DFT results

rev-vdW-DF2 predicts that AsClSe (space group P63mc, no. 186) (remark: without LO-TO splitting) has a maximum zone-center phonon frequency (no LO-TO splitting) of 285 cm⁻¹. DD-RSH-CAM gives AlO4ScZn (space group R3m, no. 160) (+2.4% strain applied along the [0001] axis) a calculated band gap of 6.47 eV. r²SCAN gives HfNbSi2Y2 (space group P-4m2, no. 115) (fixed Y2TaNbSi2 cell) a density of states within about 0.2 eV of the Fermi energy of 0.837 states/eV per atom, a direction-averaged ω_p of 2.716 eV, a basal-plane Drude plasma energy ħω_p of 2.918 eV, a c-axis unscreened plasma energy of 2.257 eV, a direction-averaged ρλ of 21.47 10⁻¹⁶ Ω m² and a ρλ perpendicular to the c-axis of 17.88 10⁻¹⁶ Ω m². HSE06 gives TaNb (space group Cmme) (remark: without LO-TO splitting) a maximum zone-center phonon frequency (no LO-TO splitting) of 172 cm⁻¹. GW (G0W0@r²SCAN) predicts that IPS (space group P3m1, no. 156) has a calculated band gap of 1.70 eV. vdW-DF3-opt2 predicts that Nb2W5 (space group R-3m, no. 166) has a cell volume per atom of 16.3 Å³/atom. HSE06 predicts that AgPd2Zr (space group P4/mmm, no. 123) (remark: doubtful: it includes the strain energy of another functional's geometry) has a formation energy of -0.64 eV/atom. HSE03 gives ordered In0.8Al0.2P (space group Imm2, no. 44) a calculated band gap of 1.61 eV. Experimentally, In0.8Al0.2P (P63mc) has a band gap of 1.8 eV (nanostructure, 300 K, broad cathodoluminescence peak assigned to the shell). r²SCAN+D3(BJ) predicts that Hg3As2I2 (space group C2/m) (at 3 GPa) has a longest Hg bond length in the first coordination shell of 2.970 angstrom and a change in cell volume of -9.358 %. GFN1-xTB (tight binding) gives CGe7 (space group Amm2, no. 38) a density of states within about 0.2 eV of the Fermi energy of 0.147 states/eV per atom. r²SCAN gives Ba2AgCu (space group R3m) (-1% biaxial strain in the (11-20) plane) a lowest zone-centre optic mode frequency (negative when imaginary) of 44.84 cm⁻¹. PBEsol gives Co7Ge (space group Fm-3m, no. 225) a magnetic moment of 1.18 μB per atom. LDA gives ordered BaMg0.5Cd1.5Ge2 (space group C222, no. 21) a formation energy of -0.44 eV/atom. PBEsol gives WP2 (space group Immm) a density of states within about 0.2 eV of the Fermi energy of 0.437 states/eV per atom, a direction-averaged ω_p of 3.889 eV and a direction-averaged ρλ of 15.90 10⁻¹⁶ Ω m². r²SCAN+D3(BJ) gives CdSnF6 (space group P312) (on the lattice of MgSnF6) a calculated smallest valence-to-conduction band gap at the same k-point of 5.152 eV. HSE06 predicts that InMg5Zn (space group P4/mmm, no. 123) has a calculated band gap of 0.00 eV. PBEsol predicts that In2PAs (space group P3m1) (-1.2% biaxial strain in the (0001) plane) (remark: without LO-TO splitting) has a maximum zone-center phonon frequency (no LO-TO splitting) of 325 cm⁻¹. r²SCAN predicts that Mg2Zn3CdS2Se4 (space group P1) has a cell volume per atom of 23.7 Å³/atom. HSE06 gives Cd2In2O5 (space group R3m, no. 160) a formation energy of -1.31 eV/atom. PBEsol predicts that EuIr2Ge2 (space group I4/mmm) (on the lattice of CaIr2Ge2) has a density of states within about 0.2 eV of the Fermi energy of 0.909 states/eV per atom, a spin polarisation of the electronic states near the Fermi level of 63.72 % and a maximum atom-resolved spin moment of 6.700 μ_B. r²SCAN predicts that FeNbO4 (space group F222, no. 22) has a formation energy of -2.36 eV/atom. HSE06 predicts that GaSb2BAs4 (space group P3m1) has a formation energy of 0.19 eV/atom. PBEsol predicts that Pd3TaTi4 (space group P4/mmm, no. 123) has a bulk modulus B of 168 GPa. LDA gives Bi3O2S3 (space group I4/mmm, no. 139) a cell volume per atom of 20.2 Å³/atom. Experimentally, Bi3O2S3 (I4/mmm) has a volume of 20.31 Å³/atom (diffraction).